{"formula": "InGaTeSe", "sg": "P2/m", "case": "+0.8% uniaxial strain along [001]", "xc": "DFT (r2SCAN)", "maximum distance from Se to its first-shell neighbors [Å]": 3.202, "average transverse strain [%]": -0.226}
{"formula": "orthorhombic perovskite RbNbO3", "case": "uniaxially strained by +1.2% along [001]", "xc": "DFT (PBEsol)", "ε(0)": 70.2, "measured": "unstrained RbNbO3 (Amm2): static permittivity = 76 (powder, 200 K, dielectric measurement)"}
{"formula": "monoclinic ordered W0.25Mo0.75STe", "sg": "Pm", "case": "(001)-plane biaxial strain: -1.5%", "xc": "MS2", "remark": "doubtful", "conduction-band effective mass [mₑ]": 0.57}
{"formula": "orthorhombic ordered Mg0.8Cd0.2O", "sg": "Immm", "xc": "DFT (PBE)", "remark": "doubtful: the cell isn't fully relaxed", "conduction-band effective mass [mₑ]": 0.29}
{"formula": "rhombohedral HfGeSi4N8", "sg": "R3m", "case": "(10-10)-plane biaxial strain: -1%", "xc": "GFN1-xTB (tight binding)", "reciprocal of the direction-averaged inverse hole effective mass [mₑ]": 1.079, "E_strain [meV/atom]": 2.796, "average in-plane stress (tensile positive) [GPa]": -4.718}
{"formula": "tetragonal ordered Mg0.5Cd0.25Zn0.25O", "sg": "I4/mmm", "xc": "MACE-MPA-0 (machine-learned potential)", "ΔHf [eV atom⁻¹]": -1.97}
{"formula": "hexagonal B2NP", "sg": "P-6m2", "xc": "PBE+D3(BJ)", "elastic stiffness c44 [GPa]": 8.86, "Poisson's ratio (Hill)": 0.290}
{"formula": "Ru4Rh2CoNiAl8", "sg": "Cmmm", "xc": "DFT (PBEsol)", "cell length a [Å]": 5.898, "length of lattice vector b [Å]": 11.72, "lattice parameter c [Å]": 5.925, "density [g/cm^3]": 7.650, "mean nearest-neighbour (NN) spacing [Å]": 2.530}
{"formula": "ZrSn2STe4Se", "case": "sheet", "xc": "DFT (PBE)", "ΔHf [eV atom⁻¹]": -0.43}
{"formula": "Ge2Bi2Se2Te3", "sg": "Cm", "xc": "DFT (PBEsol)", "mean distance d_avg of the 6 nearest atoms from the Bi site [Å]": 3.032}
{"formula": "monoclinic ZrWMo2N4", "sg": "P2/m", "case": "uniaxially strained by +1.5% along [010]", "xc": "DFT (r2SCAN)", "average volume per atom [Å^3/atom]": 10.6}
{"formula": "rock-salt PbSe", "sg": "Fm-3m", "xc": "DFT (r2SCAN)", "Poisson's ratio (Hill)": 0.260, "polycrystalline longitudinal sound velocity [km s⁻¹]": 3.363, "S-wave velocity of the polycrystalline material [km s⁻¹]": 1.915, "Debye temperature ΘD from the average sound velocity [K]": 205.2, "measured": "Poisson's ratio = 0.28, longitudinal speed of sound = 3200 m/s (300 K, ultrasonic pulse-echo), transverse speed of sound = 1750 m/s (300 K, ultrasonic pulse-echo), Debye temperature = 138 K (200 K, calorimetric)"}